Compound, Space group, Case, Method, Remark, Result, expt.
SnGeSi2O8, Pmmm, -, MACE-MPA-0 (machine-learned potential), -, bulk modulus 229 GPa, -
ZrPCl, P3m1, -, DFT (LDA), -, single-crystal elastic constant C33 42.94 GPa; single-crystal elastic constant C44 10.50 GPa; Poisson's ratio ν_H in the Hill approximation 0.233, -
MgO3Sn2, Cmc2_1, -, DFT (PBEsol), -, enthalpy of formation -1.7 eV atom⁻¹, -
AgAlCu2, F-43m, -, DFT (PBE), -, atomic volume 14 Å³ per atom, -
Al4Hg2Ni, Cmcm, -, DFT (PBE), -, maximum atom-resolved spin moment 0.000 μB, -
ordered Sn0.5Ge0.5O2, P-3m1, -2% (0001) biaxial strain, DFT (LDA), -, atomic volume 12 Å³ per atom, -
NbRu3Si3Zr2, Amm2, "-3% [010] uniaxial strain, lateral dimensions fixed", DFT (PBEsol), -, calculated energy gap 0.0 eV, -
Co3GeRuSi3, R3, +1.5% (0001) biaxial strain, DFT (PBE), -, total magnetic moment per atom 0.1 μB/atom, -
In3O6Sc, R32, R32 atomic arrangement with 38% mixed pairs, SevenNet-l3i5+D3(BJ) (machine-learned potential), -, enthalpy of formation -2.1 eV atom⁻¹, -
Cu2Ir, I4/mmm, "-1.5% biaxial strain parallel to (110), zero out-of-plane strain", DFT (PBEsol), -, average nearest-neighbour interatomic distance 2.502 Å; d_min(Cu–first shell) 2.464 Å; longest Cu–X distance (X = first-shell neighbor) 2.614 Å, -
CoFeO2, P3m1, -, MACE-MPA-0 (machine-learned potential), -, polycrystalline shear modulus in the Voigt-Reuss-Hill approximation 50.12 GPa; polycrystalline Young's modulus (Hill) 137.1 GPa; single-crystal elastic constant C11 253.6 GPa; single-crystal elastic constant C12 130.4 GPa; single-crystal elastic constant C13 122.7 GPa; single-crystal elastic constant C33 300.3 GPa, -
Ru2TaTi, P4/mmm, -, DFT (PBEsol), -, crystal density 12.10 g cm⁻³; average nearest-neighbour interatomic distance 2.660 Å; unit cell dimension a 3.064 Å; lattice parameter c 6.299 Å; average distance from the Ta site to its 14 nearest neighbors 2.878 Å, -
LaLuO3, P3m1, -, hybrid DFT (HSE06), -, calculated energy gap 5.8 eV, "LaLuO3 (Pnma): optical gap = 5.6 eV (at an unstated temperature, on a single crystal)"
Cs2S3, Cmc21, +5.4% shear strain between [010] and [001], DFT (PBE), -, hole effective mass m_h* harmonically averaged over directions 3.935 m₀; elastic strain energy 1.996 meV per atom; σ_shear 0.321 GPa, -
CoPtNi2, R-3m, -, EAM (force field), -, polycrystalline shear modulus in the Voigt-Reuss-Hill approximation 59.50 GPa; polycrystalline Young's modulus (Hill) 161.0 GPa; single-crystal elastic constant C11 282.6 GPa; single-crystal elastic constant C12 147.5 GPa; single-crystal elastic constant C13 124.2 GPa; single-crystal elastic constant C33 286.7 GPa, -
S3Se5Sn3Ti, Pm, lattice fixed to that of ZrSn3S3Se5, hybrid DFT (HSE06), doubtful: the gap is so narrow that the bands may be crossed or inverted, "calculated direct gap E_g,dir 0.673 eV", -
VSn3S8, -, "sheet, +0.75% biaxial strain in its plane", DFT (PBE), "doubtful: the cells may be in different spin or electronic states, so their differences needn't come from the stated change", electronic DOS in a window of about ±0.2 eV centered on the Fermi energy 0.318 states/eV per atom; spin polarization P close to the Fermi level 97.25 %; maximum atom-resolved spin moment 0.869 μB, -
Sc2HfNbAg4, Pmm2, -, DFT (LDA), -, atomic volume 18 Å³ per atom, -
AsGa3Sb2, I-4m2, -, DFT (PBEsol), -, lowest q = 0 optical phonon frequency ν_opt (minus sign if imaginary) 50.07 cm⁻¹, -
MoO5W, Amm2, -, DFT (PBEsol), -, enthalpy of formation -2.1 eV atom⁻¹, -
Co3PtGeSi3, R3, -, DFT (PBE), -, crystal density 8.998 g cm⁻³; average nearest-neighbour interatomic distance 2.382 Å; unit cell dimension a 6.463 Å; lattice parameter c 8.094 Å; average distance from the Pt site to its 13 nearest neighbors 2.661 Å, -
CdPbSSe, R3m, under uniaxial strain of -1% in the [0001] direction, DFT (PBE), -, "elastic strain energy 0.454 meV per atom; uniaxial stress (+ tensile, − compressive) -0.553 GPa", -
MgO4SiZn, I2_12_12_1, -, rigid-ion Morse (force field), without LO-TO splitting, top zone-centre optical mode 901 cm⁻¹, -
CrMoSi2, P2_1, -, DFT (PBE), -, electronic DOS in a window of about ±0.2 eV centered on the Fermi energy 0.666 states/eV per atom; spin polarization P close to the Fermi level 14.33 %, -